First-principles data

At the HSE06@PBE level, ordered W0.25Mo0.75S1.75Te0.25 (P3m1) (biaxially strained by +2% in the (0001) plane, cell otherwise fixed) shows a computed smallest direct gap of 1.471 eV.
According to GLLB-SC, ordered Cd0.5Zn0.5S (P3m1) (biaxially strained by +2% in the (0001) plane, cell otherwise fixed) has a computed smallest direct gap of 2.652 eV.
At the PBEsol level, ordered Ga0.5Al0.5P0.5As0.5 (R3m) shows a computed smallest direct gap of 1.262 eV.
According to GW (G0W0 from PBEsol), wurtzite GaN (P63mc) (-2.4% uniaxial deformation along [1-100]) has a computed smallest direct gap of 3.104 eV. In experiments on unstrained GaN (wurtzite, P63mc), the band gap is 3.51 eV (2 K).
At the HSE06 level, B2AsSb (P-4m2) (biaxially strained by -1% in the (001) plane) shows a computed smallest direct gap of 1.635 eV.
According to HSE06@PBE, ordered In0.75Ga0.25Te (P3m1) has a computed smallest direct gap of 0.696 eV.
At the PBE level, GaB2N2P (P3m1) (12 GPa) shows a computed smallest direct gap of 0.876 eV.
According to PBEsol, TiBaO3 (Amm2) (biaxially strained by +3.6% in the (001) plane, cell otherwise fixed) has a computed smallest direct gap of 2.537 eV. In the lab, unstrained TiBaO3 (tetragonal, P4mm) shows a smallest direct gap of 3.13 eV (single crystal, 298 K, from k^2 extrapolation, optical absorption edge).
According to HSE06, SbB2N3 (P63/mcm) has a computed smallest direct gap of 1.365 eV.
According to r2SCAN, B3N2P (Imm2) (+1.6% uniaxial deformation along [100]) has a computed smallest direct gap of 1.220 eV.
According to LDA, a sheet of HfTiS2Se2 (+0.8% biaxial strain in its plane) (remark: doubtful: the gap is so narrow that the bands may be crossed or inverted) has a computed smallest direct gap of 0.137 eV.
According to WC, alpha-SnCsBr3 has a computed smallest direct gap of 0.428 eV.
According to HSE06@PBE, Li2MgNb2O7 (I4/mmm) has a computed smallest direct gap of 4.039 eV.
At the GW (G0W0 from LDA) level, zinc-blende ZnS (F-43m) (shear strain of +1.5% between the [110] and [001] directions) shows a computed smallest direct gap of 3.347 eV. Experiment gives unstrained ZnS (β, F-43m) a band gap of 3.6 eV (0 K).
According to PBEsol, ordered CsPbCl1.5I1.5 (Pmm2) (0.5 GPa) has a computed smallest direct gap of 1.767 eV.
At the PBE0 level, ordered Hf0.5Ti0.5O2 (P-4m2) (10 GPa) shows a computed smallest direct gap of 4.703 eV.
According to HSE06@PBE, Na3Cl2Br (I4/mmm) has a computed smallest direct gap of 5.891 eV.
According to HSEsol, GeZnO2 (Pmc21) has a computed smallest direct gap of 3.001 eV.
According to HSE06@PBE, NbTaLiAgO6 (R3) has a computed smallest direct gap of 3.979 eV.
According to PBEsol, CsNaSe (P4/nmm) has a computed smallest direct gap of 1.518 eV.
According to r²SCANh, Ge4ScBi3Te10 (Pm) (remark: doubtful: the step to a band edge, which was taken from another method's bands, may not hold here) has a computed smallest direct gap of 1.093 eV.
According to HSE06, ordered MoS0.25Se1.25Te0.5 (Pm) (-2.25% uniaxial deformation along [010]) has a computed smallest direct gap of 1.462 eV.
According to HSE06@PBE, Cd5MgSe3Te3 (P3m1) (+1% [0001] uniaxial strain, lateral dimensions fixed) has a computed smallest direct gap of 0.997 eV.
At the HSE06@PBE level, ordered In0.5Ga0.5AlO3 (R3) (-3% uniaxial deformation along [11-20]) shows a computed smallest direct gap of 4.823 eV.